First-principles data

* half-Heusler TiRhBi: TPSSh calculated E_g 1.32 eV
* ZnNi2V2O8 [Cmce, #64]: r²SCAN+rVV10 calculated E_g 1.86 eV
* Rb4ZnSb2 [R-3m, #166]: B1WC calculated E_g 1.59 eV
* Zr2Mo [C2/m, #12], with the lattice vectors of Ti2Mo: HSE calculated E_g 0.00 eV
* BaPdZn2In [Imm2, #44], external pressure of 2 GPa: vdW-DF-cx calculated E_g 0.00 eV
* Zr4Al [I4/m, #87]: r²SCAN+SOC calculated E_g 0.00 eV
* delafossite YCuO2 [R-3m, #166], biaxial ε_∥ = -2%, (11-20) plane: DD-RSH-CAM+SOC calculated E_g 4.73 eV [measured: unstrained YCuO2 (phase not stated): optical gap = 3.5 eV]
* RbNa2H3 [Immm, #71]: r²SCAN0 calculated E_g 5.03 eV
* orthorhombic silver aluminate: optB88-vdW calculated E_g 0.90 eV [measured: band gap = 2.95 eV (orthorhombic β)]
* MgCd3In2Bi2 [Fmmm, #69]: HSE calculated E_g 0.00 eV
* In4Co [I4/mmm, #139]: WC calculated E_g 0.00 eV
* Sr4ZnMg [P4/mmm, #123]: r²SCAN+SOC calculated E_g 0.00 eV
* MgTe [F-43m], +2.4% biaxial strain in the (001) plane: LDA (VWN) calculated E_g 2.02 eV [measured: unstrained MgTe (F-43m): band gap = 3.67 eV (2 K)]
* SrBiAgSe3 [Cmcm, #63]: HSE12+SOC calculated E_g 1.13 eV
* LaAlSeS [Pm, #6]: GGA-PBEsol calculated E_g 0.17 eV
* FeC2N2S2 [C2/m]: BEEF-vdW (remark: not the ground state) calculated E_g 0.00 eV [measured: band gap = 3.2 eV (powder, diffuse reflectance)]
* rhombohedral double perovskite Ba2BiTaO6: TASK calculated E_g 3.55 eV [measured: Ba2BiTaO6 (R-3): band gap = 3.2 eV (film, 40 nm, optical absorption)]
* Hg4SiGe3 [Pmm2, #25]: HSE calculated E_g 0.00 eV
* Fe2CoPtNi2 [P4mm, #99], biaxial ε_∥ = -1.6%, (110) plane: GGA-PBEsol calculated E_g 0.00 eV
* Ba2Pb2SbSe2Br [I4/mmm, #139]: GGA-PBEsol (remark: doubtful: the gap is so narrow that the bands may be crossed or inverted) calculated E_g 0.11 eV
* KBe2BO3F2 [R32, #155], -2.25% equibiaxial strain in (10-10), other strain components zero: GGA-PBEsol calculated E_g 6.27 eV [measured: unstrained KBe2BO3F2 (R32): optical gap = 8.43 eV (UV absorption edge)]
* Mg4PdAl [I422, #97]: rMS-RPBEl calculated E_g 0.00 eV
* Cs2TeCl4I2 [I4/mmm], at 1.5 GPa: DD-RSH-CAM calculated E_g 2.72 eV
* Zr3Nb2TiN6 [P3m1, #156]: BLYP calculated E_g 0.00 eV